Calculated properties

We ran WC on I substituting for Te (3-fold site) in a sheet of GeIn2Te4 (1 in 16) and found that its electronic density of states near the Fermi level (within about 0.4 eV) is 0.242 states/eV per atom.
When a (010) slab of LiInSe2 (space group Pna21, no. 33) (4.2 Å thick) is calculated with rev-vdW-DF2, the ionisation energy is 6.29 eV.
When a (10-10) slab of anti-CdI2-type Ti2O (7.7 Å thick) is calculated with LDA, the electron work function is 3.41 eV.
We ran HSE06 on pyrite-type CoSe2 and found that its maximum spin magnetic moment on a single atom is 1.251 Bohr magnetons.
When a (010) slab of Na3Ag2Cl5 (space group Immm, no. 71) (11.0 Å thick) is calculated with PBE, the ionisation energy is 5.18 eV.
When Bi2PCl2I (space group Pmn21, no. 31) is calculated with LDA, the incompressibility is 24 GPa.
We ran LDA on the (11-20) surface of Cu2InGaO4 (space group P-3m1) (7.8 Å film) and found that its ionisation energy is 5.00 eV.
When a (11-20) slab of PbSnSSe (space group R3m, no. 160) (4.3 Å thick) is calculated with PET-OMat-S (machine-learned potential), the surface energy per unit area is 0.13 J/m2.
We ran PET-OMAD-S (machine-learned potential) on ordered Ta0.5Nb0.5Ga3 (space group C2/m, no. 12) and found that its shear modulus (VRH average) is 64.95 GPa and its Young's modulus E in the Hill approximation is 166.7 GPa.
When ordered Ge0.375Si0.625 (space group Amm2, no. 38) is calculated with PET-OMat-S (machine-learned potential), the cell volume per atom is 21.5 Å3/atom.
When an atomically thin sheet of VNbSe4 (space group P2/m, no. 10) (thickness of 2 layers) is calculated with PBE+D3(BJ), the maximum spin magnetic moment on a single atom is 0.959 Bohr magnetons.
When a C-on-N substitution (CN) (next to 3 Ge) in ordered Ge1.5Si1.5N4 (space group R3, no. 146) (1/16 substitution) is calculated with HSE06@PBE, the calculated gap between the highest occupied and lowest unoccupied levels is 2.358 eV, the net spin magnetization integrated over the cell is 1 Bohr magnetons and the maximum spin magnetic moment on a single atom is 0.241 Bohr magnetons.
We ran PBE on a neutral P-on-Cu antisite defect (PCu) in CuP2 (space group P21/c, no. 14) (24 atoms per supercell) and found that its mean outward relaxation of the nearest neighbours around the defect is 0.118 Å and its maximum displacement of a host atom from its unrelaxed position is 0.302 Å.
We ran PBEsol on a neutral Ge-on-Si antisite defect (GeSi) in Sn2SiGe3 (space group P3m1, no. 156) (24 atoms per supercell) and found that its mean outward relaxation of the nearest neighbours around the defect is 0.040 Å and its maximum displacement of a host atom from its unrelaxed position is 0.044 Å.
We ran PBEsol on a (11-20) slab of ordered InP0.5Sb0.5 (space group R3m, no. 160) (4.4 Å thick) and found that its surface energy per unit area is 0.40 J/m2.
When a neutral Si-on-Hf antisite in HfSiC2 (space group R3m) (28-atom cell, from the pure elements) is calculated with revTPSS (remark: doubtful: it includes the strain energy of another functional's geometry), the defect formation enthalpy ΔHf is 0.30 eV.
When an atomically thin sheet of GaS is calculated with PBEsol, the ionisation energy is 6.31 eV.
We ran PBE on a (11-20) slab of CoCu (space group P-6m2, no. 187) (5.0 Å thick) and found that its mean nearest-neighbour distance is 2.384 Å, its height difference between the highest and lowest nuclei in the film is 3.684 Å and its smallest interatomic separation is 2.334 Å.
When a film, in (110) orientation, of LiZnP (about 14 Å thick, with indium in place of the outermost lithium) is calculated with PBE, the mean nearest-neighbour distance is 2.492 Å, the thickness d from the bottommost to the topmost atom is 14.25 Å and the shortest interatomic distance between a substituted site and the remainder of the film is 2.891 Å.
We ran PBE on the (100) surface of TiAl2 (space group Cmmm) (11.8 Å film) and found that its surface energy per unit area is 1.74 J/m2.
When C substituting for N (site 2 of 2) in B3N2P (space group R32) (1 in 12) is calculated with PBE+D3 (remark: doubtful: it includes the strain energy of another functional's geometry), the substitution energy E_sub is 3.31 eV.
We ran PBEsol on LaYSc2O6 (space group Cm, no. 8) and found that its calculated bandgap is 3.27 eV.
When an atomically thin sheet of ordered Cd0.5Mg0.5Cl2 (space group C2/m, no. 12) (thickness of 2 layers) is calculated with PBE0, the electron affinity χ is 2.99 eV.
We ran PBEsol on a (11-20) slab of RuCoNiAl6 (space group P3m1, no. 156) (4.0 Å thick) (remark: doubtful) and found that its electronic density of states near the Fermi level (within about 0.2 eV) is 0.623 states/eV per atom.
We ran EAM (force field) on C16 Al2Cu and found that its cell volume per atom is 15.8 Å3/atom. In experiments on Al2Cu (I4/mcm), the volume is 14.96 Å³/atom (diffraction).
We ran r2SCAN on the neutral Mo vacancy (VMo) (site 1 of 2) in MoN (space group P63/mmc, no. 194) (32 atoms per supercell) and found that its electronic density of states near the Fermi level (within about 0.4 eV) is 0.357 states/eV per atom.
We ran PBEsol on an Al-on-Si substitution (AlSi) in Mg2HfSiAs4 (space group I-4, no. 82) (1/4 substitution) (remark: doubtful: the moment doesn't fit the electron count, so bands are partly filled on this k-mesh) and found that its net spin magnetization integrated over the cell is 0.600 Bohr magnetons and its maximum spin magnetic moment on a single atom is 0.041 Bohr magnetons.
When a (001) slab of MgPb (space group Pmma, no. 51) (21.4 Å thick) is calculated with LDA (remark: doubtful: it includes the strain energy of another functional's geometry), the surface energy per unit area is 0.55 J/m2.
We ran PBEsol on a (010) slab of Ti4CN3 (space group C2/m, no. 12) (7.5 Å thick) and found that its surface energy per unit area is 3.24 J/m2.
We ran PBEsol on K2Sn2CTe (space group P3m1, no. 156) and found that its incompressibility is 32 GPa.
When a (10-10) slab of wurtzite ZnTe (space group P63mc, no. 186) (15.1 Å thick) is calculated with PBE, the calculated minimum vertical band gap is 1.485 eV. Measurements on ZnTe (P63mc) find a band gap of 2.3 eV (nanostructure, micro-photoluminescence of single nanowires at room temperature).
We ran r2SCAN on an atomically thin sheet of ordered Bi2Te1.5S1.5 (remark: doubtful: it includes the strain energy of another functional's geometry) and found that its mixing energy relative to isostructural Bi2Te3 and Bi2S3 sheets is 43.77 meV per atom.